Computed values

According to DD-RSH-CAM, Au substituting for Hf in cotunnite HfO2 (space group Pnma) (1 in 8) has a calculated energy gap between occupied and unoccupied states of 2.682 eV, a net μ_spin per cell of 1 μB and a maximum spin magnetic moment on a single atom of 0.431 μB.
At the GGA-PBEsol level, D03 Fe3Ga shows a maximum spin magnetic moment on a single atom of 2.411 μB. As measured, it has an ordered moment of 2.5 μB (for Fe).
At the HSE06+D3(BJ) level, a neutral W vacancy (site 3 of 3) in W3MoS5Te3 (space group Cm) (24-atom cell) (remark: doubtful) shows a calculated largest spacing between adjacent energy levels near the Fermi level of 0.275 eV.
At the GGA-PBEsol level, the (100) surface of NbWB (space group Cmcm) (9.7 Å film) shows a surface energy of 4.21 J/m².
According to MACE-MPA-0 (machine-learned potential), CsKNa2TeSe (space group Pm) has a volume of 35.3 Å^3/atom.
At the MS1 level, Fe on the In site (next to 2 P and 2 Sb) in In4P3Sb (space group Pmm2) (substitution level 1/16) shows a calculated energy gap between occupied and unoccupied states of 0.075 eV.
At the r²SCAN level, the (101) surface of Ba3Mg2 (space group P4/mmm) (16.8 Å film) shows a surface energy of 0.48 J/m².
At the MACE-MPA-0 (machine-learned potential) level, Hf2WAl2Ga (space group C2/m) shows a modulus of rigidity (Hill average) of 81.26 GPa, a VRH-averaged elastic modulus E of 207.7 GPa, a maximum zone-centre vibrational frequency of the computational cell of 306.9 1/cm, a mixing enthalpy with respect to R-3m Hf2WAl3 and R-3m Hf2WGa3 of -14.26 meV/atom, a Poisson's ratio (Hill) of 0.278 and a longitudinal sound speed in the polycrystalline material of 4.960 km/s.